Calculated properties

## CdBe4S2Se3 in R3m, #160
r2SCAN results
atomic volume: 18.1 Å³/atom

## HfPt4Se9Te in P3m1, #156
rVV10 results
atomic volume: 23.2 Å³/atom

## NbCoSi in P4/nmm, #129
MACE-MPA-0 (machine-learned potential) results
atomic volume: 13.6 Å³/atom

## tetragonal zircon BiVO4 in I41/amd, +0.8% uniaxial strain along [100]
r2SCAN results
atomic volume: 14.4 Å³/atom
experimental value: unstrained BiVO4 (I41/amd): volume 14.63 Å³/atom (diffraction)